beta-AlPt, (110) facet, thickness t = 6.6 Å; PBE; work function φ 4.7 eV
NbBiCl (niobium bismuth chloride) (P3m1, trigonal), nanosheet, 1 monolayer; r2SCAN (remark: doubtful); work function φ 3.9 eV
In, (111) film, about 9 Å thick, with Sb for the outermost In; PBEsol (remark: doubtful); work function φ 4.1 eV
TiNbO4 (titanium niobium oxide), film with its surfaces parallel to the (100) planes, ~10 Å thick ({110} of the parent tetragonal lattice); AM05; work function φ 4.8 eV
HfTiNbN3 (Imm2), (010) surface, 4.4 Å film; PBE; work function φ 2.8 eV
Sr2Pt2Cd intermetallic (Immm, orthorhombic), (100) facet, thickness t = 4.5 Å; PBEsol; work function φ 3.1 eV
CoNi2Si6 (P-3m1), (10-10) surface, 9.8 Å film; PBEsol; work function φ 4.9 eV
TaN (tantalum(III) nitride), film with its surfaces parallel to the (11-20) planes, ~7 Å thick, outermost Ta replaced by V; RPBE; work function φ 3.9 eV
FeTe2 (iron ditelluride), film with its surfaces parallel to the (010) planes, ~9 Å thick, outermost Te replaced by S; r2SCAN+rVV10 (remark: doubtful); work function φ 5.1 eV
TaS2 (tantalum disulphide) (R-3m, rhombohedral), nanosheet, 1 monolayer; optB88-vdW; work function φ 5.2 eV; vs measured: TaS2 (P63/mmc): work function = 5.6 eV
Co2HfSi2 (cobalt hafnium silicide) (I4/mmm, tetragonal), (100) facet, thickness t = 7.4 Å; LDA; work function φ 4.8 eV
TaNbP2 (tantalum niobium phosphide) (Imm2, orthorhombic), (100) facet, thickness t = 8.3 Å; r2SCAN; work function φ 4.7 eV
RuRhAl2 intermetallic (P4/mmm, tetragonal), (110) facet, thickness t = 8.4 Å; PBE; work function φ 4.8 eV
CGe2Si3 (Imm2, orthorhombic), (100) facet, thickness t = 5.4 Å; PBEsol; work function φ 5.0 eV
TiMoSi2 (titanium molybdenum silicide) (Imm2, orthorhombic), (100) facet, thickness t = 6.2 Å; LDA; work function φ 4.1 eV
LaNiSi2 (lanthanum nickel silicide) (Cmcm, orthorhombic), (001) facet, thickness t = 6.1 Å; LDA; work function φ 4.0 eV
RuCoAl2 intermetallic (P4/mmm, tetragonal), (110) facet, thickness t = 10.3 Å; PBE; work function φ 4.8 eV
C7Si (P3m1, trigonal), (11-20) facet, thickness t = 4.0 Å; PBEsol; work function φ 5.2 eV
Ag4Al (R-3m), (10-11) surface, 10.0 Å film; PBEsol; work function φ 4.2 eV
ZrGa2-type Al2Ti, (010) facet, thickness t = 18.1 Å; RPBE; work function φ 3.9 eV
CrB-type strontium monosilicide, (100) facet, thickness t = 7.2 Å; PBE+D3; work function φ 3.3 eV
LaPd2Sb2 (lanthanum palladium antimonide) (P4/nmm, tetragonal), (100) facet, thickness t = 9.4 Å; r2SCAN; work function φ 4.2 eV
Ga2PAs (C2/m), (001) surface, 13.6 Å film; PBEsol+D3(BJ); work function φ 4.9 eV
MnP-type nickel monosilicide (Pnma, orthorhombic), (001) facet, thickness t = 8.5 Å; RPBE; work function φ 4.3 eV; vs measured: NiSi (Pnma): work function = 4.7 eV
Mn2IrPt intermetallic (C2/m, monoclinic), (001) facet, thickness t = 4.3 Å; PBE (remark: not the ground state); work function φ 4.7 eV
HfSe2Te2Zr (C2/m, monoclinic), nanosheet, 2-layer slab; PBE+D3(BJ); work function φ 4.9 eV
C40 tantalum disilicide (P6222, hexagonal), (11-20) facet, thickness t = 8.7 Å; PBEsol; work function φ 4.2 eV; vs measured: TaSi2 (P6422): work function = 4.75 eV
rock-salt InSe (Fm-3m), (110) surface, 10.5 Å film; PW91; work function φ 4.4 eV; vs measured: InSe (R3m): work function = 4.5 eV ((001) face, XPS secondary-electron cutoff)
Mn (Fm-3m), (110) surface, 8.7 Å film; WC (remark: doubtful); work function φ 4.4 eV; vs measured: Mn (α, I-43m): work function = 3.83 eV
PdAuSn2 intermetallic (P-3m1, trigonal), (10-10) facet, thickness t = 14.6 Å; PBE; work function φ 4.2 eV
ZrNiSi2 (zirconium nickel silicide) (Pmn21, orthorhombic), (100) facet, thickness t = 7.7 Å; PBEsol; work function φ 4.1 eV
In2GaAl3As6 (C2/m), (100) surface, 20.4 Å film; r2SCAN; work function φ 4.6 eV